Calculated properties

tetragonal Ba5In (space group P4/mmm), -2.4% biaxial strain in the (100) plane
functional: DFT (r2SCAN)
c lattice constant: 17.78 angstrom
crystal density: 4.022 g/cm³
⟨dNN⟩: 3.938 angstrom
shortest center-to-vertex distance in the Ba coordination polyhedron: 3.634 angstrom
maximum first-shell Ba–neighbour separation r_max: 4.672 angstrom
perpendicular strain ε⊥ along the (100) normal: 0.947 %

Ta3TiV2Cu2 (space group Pmm2)
functional: DFT (r2SCAN)
volume per atom: 15.2 Å³ per atom

hexagonal Cu6ZnGa (space group P-6m2)
functional: DFT (r2SCAN)
basal-plane resistivity due to electron-phonon scattering at room temperature: 5.155 μΩ·cm
phonon contribution to the c-axis resistivity at room temperature: 3.528 μΩ·cm
electron-phonon coupling strength λ: 0.242
electronic MFP λe (T = 300 K): 20.75 nm

gamma-cesium lead iodide (space group Pnma), -0.8% uniaxial strain along [100]
functional: DFT (PBEsol)
E_strain: 0.077 meV per atom
applied uniaxial stress (σ > 0 for tension): -0.075 GPa

cubic HfAgCu4 (space group F-43m)
functional: DFT (PBEsol)
lowest optical phonon frequency at Γ (imaginary shown as negative): 116.0 1/cm

rhombohedral LaLuO3 (lanthanum lutetium oxide) (space group R-3)
functional: r2SCAN+D3(BJ)-ATM+SOC
calculated smallest direct gap: 4.410 eV
measured: LaLuO3 (Pnma): optical gap 5.6 eV (at an unstated temperature, on a single crystal)

triclinic NaAg2BiBr3Cl3 (space group P1)
functional: DFT (PBEsol)
lowest optical phonon frequency at Γ (imaginary shown as negative): 25.24 1/cm
mean electronic dielectric constant ε∞: 4.500
zero-frequency electronic refractive index (directional average): 2.121

orthorhombic VSiC2 (space group Pmn21)
functional: DFT (PBEsol)
lowest optical phonon frequency at Γ (imaginary shown as negative): 166.7 1/cm
electron-phonon coupling strength λ: 0.587
electronic MFP λe (T = 300 K): 1.928 nm

hexagonal HfZrB4 (space group P6/mmm)
functional: DFT (r2SCAN)
bulk modulus: 252 GPa

tetragonal Ba2LaAu (space group P4/mmm)
functional: PET-MAD-S 1.6 (machine-learned potential)
remark: without LO-TO splitting
highest-frequency Γ mode without LO–TO splitting: 87 1/cm

Rh2AlSi2 (space group P-3m1)
functional: HISS
electronic density of states near the Fermi level (within about 0.2 eV): 0.176 states/eV per atom
VRH shear modulus G: 75.37 GPa
Young's modulus E in the Hill approximation: 201.6 GPa
C11: 307.7 GPa
C12: 121.1 GPa
C13: 154.6 GPa

hexagonal SrMg5 (space group P6/mmm), on the lattice of SrIn5
functional: DFT (PBEsol)
electronic density of states near the Fermi level (within about 0.2 eV): 0.501 states/eV per atom
ħω_p (directional average): 4.861 eV
basal-plane Drude plasma energy ħω_p: 4.609 eV
c-axis Drude plasma frequency: 5.328 eV
direction-averaged ρλ: 14.72 10⁻¹⁶ Ω m²
product of resistivity and electron mean free path in the ab plane: 16.04 10⁻¹⁶ Ω m²

orthorhombic PdCd2Au (space group Fmmm)
functional: DFT (r2SCAN)
electronic density of states near the Fermi level (within about 0.4 eV): 0.327 states/eV per atom
highest phonon frequency at q = 0 for the cell used in the calculation: 165.9 1/cm

triclinic Ga2Si4O11 (space group P-1)
functional: sX-LDA
calculated smallest direct gap: 5.272 eV

Sn2PbSi (space group R3m)
functional: DFT (r2SCAN)
lowest optical phonon frequency at Γ (imaginary shown as negative): 18.94 1/cm

RuNiRh (space group I4mm)
functional: TM
formation energy per atom: 0.08 eV per atom